Simulation summary

1. Co3N in P6322: HSE06 hybrid DFT mean density of states in a window of roughly ±0.2 eV centred on EF 0.227 states/eV per atom, degree of spin polarisation around EF -83.94 %, maximum atom-resolved spin moment 2.145 μB
2. Pd4AuIn in C2/m, at 12 GPa: r²SCAN+SOC computed energy gap 0.00 eV
3. Sn3TeSe5 in R3, -0.75% biaxial strain in the (0001) plane: rVV10 mean atomic volume 28.0 Å^3/atom
4. strontium magnesium zinc nitride (SrMgZnN2) in I4mm: optB86b-vdW mean density of states in a window of roughly ±0.4 eV centred on EF 0.081 states/eV per atom
5. V-Cu compound V3Cu in Cmmm: r2SCAN meta-GGA mean density of states in a window of roughly ±0.2 eV centred on EF 0.890 states/eV per atom, Fermi velocity averaged over the Fermi surface 3.384 10⁵ m/s, GH 59.84 GPa, Young's modulus (Voigt–Reuss–Hill average) 162.0 GPa, Voigt-Reuss-Hill Poisson ratio ν_VRH 0.353, longitudinal wave velocity of the polycrystalline aggregate 6.138 km s⁻¹
6. chromium tin germanide (Cr3SnGe2) in P6/mmm: r2SCAN meta-GGA (remark: without LO-TO splitting) top zone-centre optical mode 369 1/cm
7. NbCu3SeTe3 in R3m: DFT-LDA computed smallest valence-to-conduction band gap at the same k-point 1.445 eV
8. GaV4GeC2 in P-6m2: DFT-LDA enthalpy of formation -0.59 eV/atom
9. zirconium molybdenum sulfide (ZrMoS4) in Pm, (001) plane strained biaxially by +3%, remaining dimensions unchanged: HSE06+D3(BJ) computed energy gap 0.00 eV
10. Al3AsSb2 in P3m1: DD-PBE0 computed smallest valence-to-conduction band gap at the same k-point 0.820 eV
11. Cu-Ni compound Cu3Ni2 in C2/m, in the Mo3Ni2 lattice: HSE06 hybrid DFT computed energy gap 0.00 eV
12. alpha-Sc: TM mean atomic volume 24.4 Å^3/atom; vs experimental value: volume = 24.97 Å³/atom (diffraction)
13. zinc-blende CdS in F-43m: r²SCAN0 computed smallest valence-to-conduction band gap at the same k-point 3.034 eV; vs experimental value: band gap = 2.4 eV (zincblende, 300 K, direct)
14. gallium aluminum arsenide (Ga5AlAs6) in P3m1: DFT (PBEsol) (remark: without LO-TO splitting) top zone-centre optical mode 368 1/cm
15. As2S2Se in R3m: MACE-MPA-0+D3(BJ) (machine-learned potential) enthalpy of formation -0.18 eV/atom
16. Hf-Fe-Ir-Al compound HfFeIrAl in F-43m: HISS computed energy gap 2.07 eV
17. La-Pt-In-Ga compound LaPtInGa2 in F222: DFT (PBEsol) mean atomic volume 20.3 Å^3/atom
18. yttrium indium hydride (YInH6) in R-3m: PET-MAD-S 1.6 (machine-learned potential) minimum optical phonon frequency ω_min at the Γ point (imaginary modes negative) -375.5 1/cm
19. barium hafnium platinum oxide (Ba2HfPtO6) in Fm-3m: r2SCAN meta-GGA (remark: doubtful) hole effective mass mh* harmonically averaged over directions 2.021 mₑ
20. iron germanide (Fe9Ge) in C2/m, at 20 gigapascals: DFT-LDA magnetic moment 1.82 μB per atom
21. potassium zinc fluoride (K3ZnF6) in P-1, (001) plane strained biaxially by +3%: HSE03 (remark: doubtful: a missing or small moment may come from starting with too little spin, or none) mean density of states in a window of roughly ±0.2 eV centred on EF 0.647 states/eV per atom
22. Mg2GeZn2O5 in R3m: r2SCAN meta-GGA hole effective mass mh* harmonically averaged over directions 2.914 mₑ
23. Ta2NbN3 in P-62c: HSE06 hybrid DFT mean density of states in a window of roughly ±0.4 eV centred on EF 0.082 states/eV per atom
24. KSrCO3F in P-6m2: DFT (PBEsol) mean atomic volume 15.9 Å^3/atom; vs experimental value: volume = 16.07 Å³/atom (293 K, diffraction)